Ce2NaN3 [Immm, No. 71] | r2SCAN meta-GGA | E_form: -1.32 eV atom⁻¹
Li3ClF6 [Cm, No. 8] | HSE06 hybrid DFT | calculated minimum direct energy gap: 5.86 eV | crystallographic density Dx: 2.49 g/cm^3 | signed distance to the hull of all other phases (positive above): 73 meV per atom
YGaO [Cmcm] | r2SCAN+rVV10 | crystallographic density Dx: 5.36 g/cm^3 | signed distance to the hull of all other phases (positive above): 139 meV per atom | cohesive energy Ec: 5.72 eV atom⁻¹ | N(EF): 0.18 per eV per atom
rutile stannic oxide | r2SCAN+rVV10 | maximum eigenvalue of the hole effective-mass tensor: 1.90 m0 | energy separation to the next band at the valence band maximum: 0.77 eV | smallest vertical gap to the next band up among states near the conduction band edge: 4.88 eV | smallest energy separation to the next band among states near the valence band maximum: 0.64 eV
La2NSeF [P3m1, No. 156] | r2SCAN meta-GGA | calculated minimum direct energy gap: 2.76 eV
ErBO3 [R-3c] | PBEsol, at 300 K with vibrations | finite-temperature volume V at 300 K (DFT-PBEsol, vibrations included): 11.49 Å3/atom; vs measured: ErBO3 (C2/c): volume = 10.79 Å³/atom (293 K, diffraction)
Pd2LiH2 [I4/mmm, No. 139] | r2SCAN with the coupling to phonons | r2SCAN Sommerfeld coefficient: 3.17 mJ/(mol K²)
LiRbF2 [I-42d, No. 122] | r2SCAN, for one domain at 0 K | magnitude of the longitudinal piezoelectric coefficient d33 along c: 0.0 pC/N
Ca2PF [Pmmn, No. 59] | r2SCAN meta-GGA | crystallographic density Dx: 2.55 g/cm^3 | signed distance to the hull of all other phases (positive above): 23 meV per atom | cohesive energy Ec: 4.52 eV atom⁻¹
Pd2ThSi2 [I4/mmm, No. 139], (103) facet | DFT (PBEsol) | electron work function: 4.00 eV
SrRe2O8 [P4/nbm] | r2SCAN meta-GGA | volume per atom: 21.1 Å3/atom
ZnLuSi [P-6m2, No. 187], wavelength: 633, thickness: 10 | DFT (PBEsol) | chroma C*: 7 | planar-surface αs: 50 % | daylight transmittance at a film thickness of 10 nm: 26 % | photon-energy span of the hyperbolic band: 0.00 eV | reflectance difference between polarizations at 633 nm: 11 points
HgK2F4 [I4/mmm, No. 139] | r2SCAN+rVV10 | volume per atom: 19.1 Å3/atom
AuCu3-type In3Th | DFT (PBEsol) | ρ(300 K): 8.6 uOhm cm
In2Mg2SrN4 [Cm, No. 8] | r2SCAN meta-GGA | optical permittivity ε_opt: 6.42 | min. optical phonon freq.: 78 cm⁻¹ | wavenumber of the highest vibrational mode at the Brillouin zone center with TO–LO splitting: 694 cm⁻¹ | frequency ω for in-phase motion of strontium and its periodic copies: 119 cm⁻¹
AlIn3O6 [R3, No. 146] | r2SCAN meta-GGA | maximum eigenvalue of the hole effective-mass tensor: 3.82 m0 | energy separation to the next band at the valence band maximum: 0.25 eV | smallest vertical gap to the next band up among states near the conduction band edge: 3.41 eV | smallest energy separation to the next band among states near the valence band maximum: 0.01 eV
CuNa2RbO2 [Pnnm, No. 58] | r2SCAN meta-GGA | net spin moment: 0.00 μB/atom
AlNaCs2P2 [Ibam, No. 72] | r2SCAN meta-GGA | optical permittivity ε_opt: 5.65 | min. optical phonon freq.: 52 cm⁻¹ | wavenumber of the highest vibrational mode at the Brillouin zone center with TO–LO splitting: 387 cm⁻¹ | frequency ω for in-phase motion of sodium and its periodic copies: 180 cm⁻¹
InCuGeO4 [R3m, No. 160] | r2SCAN meta-GGA | E_form: -1.27 eV atom⁻¹
PtNiSi2Se2 [Pm, No. 6] | r2SCAN+rVV10 | volume per atom: 16.9 Å3/atom
MoY2O6 [I41/acd, No. 142] | a calculation of effective masses (r2SCAN on HSE06's structure, without spin-orbit coupling) | average hole effective mass (r2SCAN): 2.01 m0 | DOS effective mass of electrons mde: 5.20 m0 | effective electron mass mn* in the direction of lowest mass: 2.91 m0 | vertical energy gap from the conduction band edge to the next band up: 0.01 eV | hole density-of-states effective mass: 9.07 m0 | hole effective mass in the lightest direction: 1.34 m0
MgSiF6 [R-3] | r2SCAN meta-GGA | static dielectric constant used in the polaron calculation: 4.4
Sn3PtBa [Pm-3m, No. 221] | r2SCAN, from the optical spectrum | Drude plasma frequency: 4.55 eV
Au3Y [Pmmn, No. 59] | r2SCAN meta-GGA | planar-surface αs: 36 % | localised surface plasmon Q factor (−ε1/ε2) for 633 nm light: 0.58 | reflectivity R(λ = 633 nm): 65 % | daylight transmittance at a film thickness of 10 nm: 34 %